First-principles data

With DFT (PBE), we obtain for Zr2Mo3C3Sn2 (space group P3m1) (pressure: 12 GPa) a density of states N(E) averaged over approximately EF ± 0.2 eV of 0.622 states/eV per atom.
Calculations on Ni2In-type Fe2Ge with DFT-LDA yield a density of states N(E) averaged over approximately EF ± 0.2 eV of 1.036 states/eV per atom, a spin polarization P close to the Fermi level of -43.37 % and a maximum atom-resolved spin moment of 2.099 Bohr magnetons.
With DFT (PBEsol), we obtain for ordered IrGe0.25Si0.75 (space group Pm) (in the unit cell of Pt4GeSi3) a density of states N(E) averaged over approximately EF ± 0.2 eV of 0.575 states/eV per atom.
Calculations on Rb2WCl6 (space group Fm-3m) (pressure: 1 GPa) with r2SCAN meta-GGA yield a density of states N(E) averaged over approximately EF ± 0.2 eV of 1.166 states/eV per atom.
With WC, we obtain for PtPdNi2Ge4 (space group Pm) (remark: doubtful: the average over energy may be far from the value at the Fermi level itself, and can even change the other way) a density of states N(E) averaged over approximately EF ± 0.2 eV of 0.304 states/eV per atom.
Calculations on IrNiGeSi (space group Pmc21) (+2.4% uniaxial strain parallel to [001]) with r2SCAN meta-GGA yield a density of states N(E) averaged over approximately EF ± 0.2 eV of 0.334 states/eV per atom and an axial stress under uniaxial loading (tensile positive) of 4.621 GPa.
Calculations on tetrataenite (FeNi) (under biaxial strain of +2% in the (001) plane, other dimensions fixed) with RPBE yield a density of states N(E) averaged over approximately EF ± 0.2 eV of 0.629 states/eV per atom, a mean magnitude of the group velocity on the Fermi surface of 4.756 10⁵ m/s, a spin polarization P close to the Fermi level of -50.10 % and a maximum atom-resolved spin moment of 2.710 Bohr magnetons. Measurements on unstrained FeNi (alloy, Fm-3m) find an ordered moment of 2.6 μB (for Fe, neutron diffuse scattering).
With DFT-LDA, we obtain for dhcp elemental silver (initial structure: P63/mmc) a density of states N(E) averaged over approximately EF ± 0.2 eV of 0.268 states/eV per atom, a Hill shear modulus of 37.72 GPa, a VRH Young's modulus of 103.4 GPa, a polycrystalline Poisson's ratio ν (Hill average) of 0.371, a longitudinal wave velocity of the polycrystalline aggregate of 4.095 km s⁻¹ and a vt (polycrystal) of 1.855 km s⁻¹. In the lab, Ag (Fm-3m) shows a longitudinal speed of sound of 3650 m/s (298 K) and a transverse speed of sound of 1610 m/s, or 1.61 km/s (298 K). In the lab, Ag (fcc, Fm-3m) shows a shear modulus of 30.3 GPa and a Young's modulus of 76 GPa (annealed). In the lab, Ag (phase not stated) shows a Poisson's ratio of 0.37 (drawn, annealed).
With AM05, we obtain for hexagonal close-packed cadmium metal (under biaxial strain of +2% in the (0001) plane, other dimensions fixed) a density of states N(E) averaged over approximately EF ± 0.2 eV of 0.282 states/eV per atom.
With rev-vdW-DF2, we obtain for Ag2CoAl (space group P3m1) (pressure: 2.5 GPa) a density of states N(E) averaged over approximately EF ± 0.2 eV of 0.667 states/eV per atom, a spin polarization P close to the Fermi level of -31.56 % and a maximum atom-resolved spin moment of 1.031 Bohr magnetons.
With DFT (PBE), we obtain for Pt3PdFe3 (space group R3) a density of states N(E) averaged over approximately EF ± 0.2 eV of 0.851 states/eV per atom, a spin polarization P close to the Fermi level of -54.43 % and a maximum atom-resolved spin moment of 2.915 Bohr magnetons.
Calculations on WTiO4 (space group Cmmm) (strained +3% in shear between [010] and [100]) with DFT (PBEsol) yield a density of states N(E) averaged over approximately EF ± 0.2 eV of 0.585 states/eV per atom, an E_strain of 1.403 meV/atom and a shearing stress (τ) of 1.401 GPa.
Calculations on ordered Pd2Si0.5Ge0.5 (space group P-6m2) with DFT (PBE) yield a density of states N(E) averaged over approximately EF ± 0.2 eV of 0.485 states/eV per atom.
Calculations on simple cubic elemental silicon (pressure: 5 GPa) with GFN1-xTB (tight binding) yield a density of states N(E) averaged over approximately EF ± 0.2 eV of 0.605 states/eV per atom and a mean magnitude of the group velocity on the Fermi surface of 8.255 10⁵ m/s.
Calculations on MoSiC2 (space group P63mc) (-1% biaxial strain parallel to (0001)) with DFT-LDA yield a density of states N(E) averaged over approximately EF ± 0.2 eV of 0.379 states/eV per atom.
With DFT (PBE), we obtain for CaGa2 (space group P6/mmm) a density of states N(E) averaged over approximately EF ± 0.2 eV of 0.437 states/eV per atom and a mean magnitude of the group velocity on the Fermi surface of 7.100 10⁵ m/s.
Calculations on B2 cobalt monoaluminide (space group Pm-3m) (pressure: 6 GPa) with r2SCAN meta-GGA yield a density of states N(E) averaged over approximately EF ± 0.2 eV of 0.327 states/eV per atom.
Calculations on SbBN2 (space group Pmma) (in the unit cell of AlBN2) with rev-vdW-DF2 yield a density of states N(E) averaged over approximately EF ± 0.2 eV of 0.259 states/eV per atom.
Calculations on CdSnP2 (space group R3m) (+1.5% uniaxial strain along [0001], other dimensions held) with DFT (PBE) yield a density of states N(E) averaged over approximately EF ± 0.2 eV of 0.157 states/eV per atom, a mean magnitude of the group velocity on the Fermi surface of 3.167 10⁵ m/s, an E_strain of 1.699 meV/atom and an axial stress under uniaxial loading (tensile positive) of 1.300 GPa.
With r2SCAN meta-GGA, we obtain for ditungsten nitride (W2N) (space group P-31m) (remark: doubtful) a density of states N(E) averaged over approximately EF ± 0.2 eV of 0.500 states/eV per atom.
Calculations on rutile WO2 (space group P42/mnm) with r2SCAN meta-GGA yield a density of states N(E) averaged over approximately EF ± 0.2 eV of 0.283 states/eV per atom.
Calculations on ZrMoCN (space group P3m1) with DFT-LDA yield a density of states N(E) averaged over approximately EF ± 0.2 eV of 0.757 states/eV per atom and a mean magnitude of the group velocity on the Fermi surface of 2.854 10⁵ m/s.
With DFT-LDA, we obtain for Ti2PBr (space group P-6m2) (-1% biaxial strain in the (0001) plane) a density of states N(E) averaged over approximately EF ± 0.2 eV of 0.564 states/eV per atom and a mean magnitude of the group velocity on the Fermi surface of 2.366 10⁵ m/s.
With PW91, we obtain for bcc tantalum metal a density of states N(E) averaged over approximately EF ± 0.2 eV of 1.363 states/eV per atom, a mean magnitude of the group velocity on the Fermi surface of 5.856 10⁵ m/s, a Hill shear modulus of 62.33 GPa, a VRH Young's modulus of 169.0 GPa, a second-order elastic constant C11 of 264.5 GPa and a second-order elastic constant C12 of 161.4 GPa. Experiment gives it a shear modulus of 69.04 GPa (polycrystal, averaged literature data, extrapolated to 0 K with empirical linear temperature law), a Young's modulus of 186 GPa (body-centered cubic, 298 K), a C11 of 267 GPa (single crystal, 300 K) and a C12 of 161 GPa (bcc, single crystal, 298 K).